Computed values

crystal & space group & case & method & remark & result & expt. \\
\hline
Rb2KInF6 & Fm-3m & +3.6% biaxial strain in the (001) plane, other dimensions held & DFT-PBEsol & - & calculated band gap 5.2 eV & - \\
orthorhombic LaCrSi2O7 & Cmme, orthorhombic & - & PBE+U & - & ΔHf -3.1 eV atom⁻¹ & - \\
δ1-MoN & - & - & DFT-PBEsol & - & V/N 10 Å³/atom & MoN (P63mc): volume = 10.01 Å³/atom (diffraction) \\
rutile TiO2 & - & - & DFT (r2SCAN) & doubtful: it includes the strain energy of another functional's geometry & energy difference ΔE with respect to the Pbcn phase 4.15 meV atom⁻¹ & - \\
TaNbS2Te2 & - & sheet & DFT-PBEsol & - & mean nearest-neighbour distance 2.552 Å; vertical height h between the lowest and highest atoms 3.428 Å; a-axis length 3.467 Å; b 6.019 Å; mean bond length between the Ta site and its 3 nearest neighbours 2.438 Å & - \\
Ge2Si & P3m1 & - & GFN1-xTB (tight binding) & - & V/N 23 Å³/atom & - \\
rock-salt HfC & Fm-3m, cubic & -1% biaxial strain in the (001) plane & PET-OMAD-S (machine-learned potential) & without LO-TO splitting & highest-frequency Γ mode without LO–TO splitting 437 cm⁻¹ & - \\
trigonal SnSi5C6 & P3m1, trigonal & -1% uniaxial strain along [1-100] & DFT-PBEsol & - & a-axis length 3.138 Å; c lattice constant 15.59 Å; mass density 4.111 g/cm³; mean nearest-neighbour distance 1.895 Å; shortest Sn nearest-neighbour distance 2.044 Å; largest Sn–ligand distance in the first coordination shell 2.190 Å & - \\
NbTi3C4 & Pmmm & +2.4% biaxial strain in the (001) plane & GFN1-xTB (tight binding) & - & strain energy 16.26 meV atom⁻¹; ⟨σ∥⟩ (tension positive) 11.08 GPa & - \\
monoclinic AlNbO4 & - & -1.5% biaxial strain in the (001) plane & DFT-PBE & - & wavenumber of the lowest-lying optical phonon at the Brillouin zone centre (negative if imaginary) 125.9 cm⁻¹ & - \\
TaNbC & P3m1 & -0.75% biaxial strain in the (0001) plane & DFT-PBEsol & - & a-axis length 3.079 Å; c lattice constant 4.957 Å; mass density 11.66 g/cm³; mean nearest-neighbour distance 2.172 Å; shortest Ta nearest-neighbour distance 2.170 Å; largest Ta–ligand distance in the first coordination shell 2.170 Å & - \\
orthorhombic Ga4P2AsSb & Pmm2, orthorhombic & - & SevenNet-l3i5 (machine-learned potential) & - & ΔHf -0.3 eV atom⁻¹ & - \\
orthorhombic WO3 & Pbca, orthorhombic & +1% uniaxial strain along [001] & DFT-PBE & - & largest O–ligand distance in the first coordination shell 1.947 Å & - \\
orthorhombic TaW2MoS8 & Pmm2, orthorhombic & - & PBE+D3(BJ) & - & N(E) within ~0.4 eV of EF 0.219 states/eV per atom & - \\
hexagonal CoAg & P-6m2, hexagonal & -3.6% uniaxial strain along [11-20], other dimensions held & EAM (force field) & - & strain energy 14.28 meV atom⁻¹; uniaxial stress σ (positive in tension) -9.326 GPa & - \\
In3GaAsSb3 & Pmm2 & -0.8% uniaxial strain along [010] & DFT-PBEsol & - & a-axis length 4.466 Å; b 4.432 Å; c lattice constant 12.68 Å; mass density 5.654 g/cm³; mean nearest-neighbour distance 2.704 Å; shortest Sb nearest-neighbour distance 2.665 Å & - \\
rhombohedral VHfCN & R3m, rhombohedral & on the lattice of TiHfCN & WC & - & calculated band gap 0.0 eV & - \\
SnTiS2Se2 & P3m1 & -1% biaxial strain in the (0001) plane & B3LYP & doubtful: the step to a band edge, which was taken from another method's bands, may not hold here & calculated direct gap Eg,dir 1.363 eV & - \\
orthorhombic TlBiI4 & Cmmm, orthorhombic & - & PET-OMAD-S (machine-learned potential) & without LO-TO splitting & highest-frequency Γ mode without LO–TO splitting 118 cm⁻¹ & - \\
orthorhombic Ag6SnSb & Pmm2, orthorhombic & - & rev-vdW-DF2 & - & V/N 20 Å³/atom & - \\
tetragonal MoGeNi & I4mm, tetragonal & - & optB86b-vdW & - & N(E) within ~0.2 eV of EF 0.641 states/eV per atom; average Fermi velocity 2.579 10⁵ m/s & - \\
orthorhombic HfW2TiO8 & Cmmm, orthorhombic & -0.5% uniaxial strain along [001] & SevenNet-l3i5 (machine-learned potential) & doubtful: it relaxed to a cell whose proportions differ from the given one's by over 8% & strain energy 0.213 meV atom⁻¹; uniaxial stress σ (positive in tension) -1.123 GPa & - \\
trigonal GeO2 & P3221, trigonal & at 9 GPa & rigid-ion Morse (force field) & - & V/N 12 Å³/atom & GeO2 (P3121) at ambient pressure: volume = 13.54 Å³/atom (298 K, diffraction) \\
tetragonal Sr2TiSnO6 & I4/m, tetragonal & -0.75% uniaxial strain along [001] & DFT-PBEsol & - & strain energy 0.615 meV atom⁻¹; uniaxial stress σ (positive in tension) -1.949 GPa & - \\